When a C_i^{0} center in cubic TiPdNi4 (F-43m, No. 216) (24-atom supercell, elemental reference states) is calculated with r²SCAN, the formation energy is 1.67 eV.
When a Pt_Cu center (site 2 of 3) in orthorhombic Sr4Cu3Ga (Pmm2, No. 25) (1-in-12 replacement) is calculated with r²SCAN, the unit-cell edge length a is 4.424 Å, the cell length b is 4.597 Å, the length of lattice vector c is 11.35 Å, the avg. dopant–NN distance (2 neighbors) is 2.558 Å and the volume change per atom is -0.326 %.
When Pb2Se5 (P1) is calculated with HSE06, the unit-cell edge length a is 5.493 Å, the cell length b is 6.140 Å and the length of lattice vector c is 6.299 Å.
We ran HSE06 on the (110) surface of triclinic CaNbO4 (P-1, No. 2) (film 7.5 angstroms in thickness) and found that its E_vac − E_CBM is 2.41 eV.
We ran HSE06 on BiGaO3 (P-1) (remark: doubtful: it relaxed to a cell whose proportions differ from the given one's by over 8%) and found that its theoretical largest energy gap near the Fermi level is 4.566 eV and its theoretical energy separation between the highest filled and lowest empty states is 4.566 eV.
When the (10-10) surface of hexagonal Zr3Co2Cu3 (P-62m, No. 189) (film 11.3 angstroms in thickness) is calculated with HSE06 (remark: doubtful: it includes the strain energy of another functional's geometry), the γ_surf is 2.15 J m-2.
We ran r2SCAN+rVV10 on a Li_Zn center in rhombohedral CaZn (R-3m, No. 166) (1-in-14 replacement) and found that its density of states within about 0.4 eV of the Fermi energy is 0.722 states/eV per atom.
When Pb4Se3Te (Fmmm) is calculated with vdW-DF-cx, the theoretical energy gap is 0.33 eV.
We ran LDA on the (100) surface of monoclinic Ta5Cr (C2/m, No. 12) (film 9.7 angstroms in thickness) and found that its theoretical energy gap is 0.00 eV.
We ran HSE06 on tetragonal Ba4As2O (I4mm, No. 107) (remark: doubtful: it includes the strain energy of another functional's geometry) and found that its formation energy per atom is -1.68 eV/atom.
When the (11-20) surface of hexagonal CoNi3 (P-6m2, No. 187) (film 4.9 angstroms in thickness) is calculated with HSE06 (remark: doubtful: it includes the strain energy of another functional's geometry), the γ_surf is 1.63 J m-2.
We ran PBEsol on the (001) surface of orthorhombic MgZrN2 (Pnma, No. 62) (film 11.1 angstroms in thickness) and found that its theoretical energy gap is 1.69 eV.
We ran rVV10 on a sheet of trigonal Mg2Al2Se3Te2 (P-3m1, No. 164) (number of layers: 2) and found that its theoretical minimum direct band gap is 1.945 eV.
We ran r²SCAN on the (010) surface of triclinic InGaB2As4 (P1, No. 1) (film 5.5 angstroms in thickness) and found that its theoretical energy gap is 0.20 eV.
We ran r2SCAN+rVV10 on the (11-20) surface of Ni3C (P6322) (11.3 Å film) (remark: doubtful: it includes the strain energy of another functional's geometry) and found that its γ_surf is 2.81 J m-2.
We ran LDA on tetragonal Cd2HgS2Se (I-4m2, No. 119) and found that its theoretical energy separation between the highest filled and lowest empty states is 0.114 eV.
When the (110) surface of tetragonal Ti4NbRu5 (P4/mmm, No. 123) (film 6.5 angstroms in thickness) is calculated with HSE06 (remark: doubtful: it includes the strain energy of another functional's geometry), the γ_surf is 2.86 J m-2.
When Rh4Co (C2/m) is calculated with r²SCAN (remark: doubtful), the bulk modulus B0 is 257 GPa.
When a Si_N center (next to 3 Ga and 3 Y) in rhombohedral Y2Sc2GaN5 (R3m, No. 160) (1-in-15 replacement) is calculated with r²SCAN, the unit-cell edge length a is 3.335 Å, the length of lattice vector c is 40.51 Å, the avg. dopant–NN distance (6 neighbors) is 2.430 Å and the volume change per atom is 5.756 %.
When a sheet of rhombohedral LaFAt2 (R3m, No. 160) (1 ML) is calculated with LDA, the ionization potential is 5.93 eV.
When a Fe_Ir center in cubic Ir4Cu3O12 (Im-3, No. 204) (1-in-8 replacement) is calculated with r²SCAN, the density of states within about 0.4 eV of the Fermi energy is 0.484 states/eV per atom, the spin polarisation of the electronic states near the Fermi level is -3.97 %, the total magnetization of the cell is 10.27 Bohr magnetons and the highest spin moment of any atom is 3.859 Bohr magnetons.
We ran SevenNet-l3i5 (machine-learned potential) on orthorhombic Ti6CoNi2Pd3 (Cmmm, No. 65) (remark: doubtful: it relaxed to a cell whose proportions differ from the given one's by over 8%) and found that its ω_max(Γ) of the simulation cell is 236.0 cm-1.
When the (10-10) surface of hexagonal Zr2Co3Al (P63/mmc, No. 194) (film 4.4 angstroms in thickness) is calculated with r²SCAN, the electron work function is 3.53 eV.
When a Pb_In center (site 7 of 7) in triclinic In7AlSb8 (P1, No. 1) (1-in-14 replacement) is calculated with HSE06, the theoretical energy separation between the highest filled and lowest empty states is 0.000 eV.
We ran PBEsol+DMFT on a Pb_Co center in inverse Heusler Mn2CoGe (F-43m, No. 216) (1-in-8 replacement) and found that its largest persistent d-electron local moment in the paramagnet is 2.919 Bohr magnetons and its largest instantaneous d-shell moment m_inst is 3.208 Bohr magnetons.
When the (110) surface of tetragonal Ta3W5 (P4/mmm, No. 123) (film 4.5 angstroms in thickness) is calculated with HSE06 (remark: doubtful: it includes the strain energy of another functional's geometry), the γ_surf is 3.42 J m-2.
When L12 Fe3Ge is calculated with r²SCAN, the density of states within about 0.4 eV of the Fermi energy is 0.485 states/eV per atom, the spin polarisation of the electronic states near the Fermi level is -4.36 % and the highest spin moment of any atom is 2.620 Bohr magnetons. Measurements on it find an ordered moment of 2.2 μB (for Fe, magnetization and Mossbauer spectroscopy).
When Zn2Si3O8 (C2/m) is calculated with GW (G0W0 from r2SCAN), the theoretical largest energy gap near the Fermi level is 6.078 eV and the theoretical energy separation between the highest filled and lowest empty states is 6.078 eV.
We ran PBEsol on a V_Sb^{0} center (site 1 of 3) in trigonal InAl5P3Sb3 (P3m1, No. 156) (supercell of 48 atoms) (remark: doubtful: the moment doesn't fit the electron count, so bands are partly filled on this k-mesh) and found that its total magnetization of the cell is 0.772 Bohr magnetons and its highest spin moment of any atom is 0.066 Bohr magnetons.
When P substituting for N (site 2 of 6) in ScGaAl4N6 (P3m1) (1 in 24) is calculated with r²SCAN, the unit-cell edge length a is 3.212 Å, the length of lattice vector c is 15.55 Å, the avg. dopant–NN distance (4 neighbors) is 2.180 Å and the volume change per atom is 3.211 %.
We ran rev-vdW-DF2 on tetragonal Np4O4I3Br (I4mm, No. 107) and found that its formation energy per atom is -2.31 eV/atom.
We ran PBEsol on a Re_V center in CsCl-type VRu (1-in-16 replacement) and found that its substitution energy is 1.01 eV.